Computed values

Q: What does WC give for PdRhAl4 (P4/mmm) (1 + 1 superlattice)?
A: The volume is 16.9 Å³/atom.

Task: estimate the DFT-PBEsol result for ScInN2 (P-421m) (2 + 2 superlattice).
Answer: volume 15.4 Å³/atom

Q: What does DFT (r2SCAN) give for D019 Ti3Sn (P63/mmc)?
A: The volume is 17.9 Å³/atom.

Task: estimate the hybrid DFT (HSE06) result for CuPdTe2Se2 (P2) (superlattice with a 4 + 4 repeat).
Answer: volume 23.2 Å³/atom

Q: What does DFT-PBEsol give for silver indium ditelluride (AgInTe2) (Pmn21)?
A: The volume is 33.2 Å³/atom.
In experiments on AgInTe2 (I-42d), the volume is 33.02 Å³/atom (diffraction).

Q: What does DFT (r2SCAN) give for TaScN2 (R3m)?
A: The volume is 10.9 Å³/atom.

Q: What does PET-OMat-S (machine-learned potential) give for GaAg3Ca2 (R-3m)?
A: The volume is 22.1 Å³/atom.

Q: What does DFT (r2SCAN) give for BaSrAu2Si2 (P-6m2) (4 + 4 superlattice)?
A: The volume is 25.8 Å³/atom.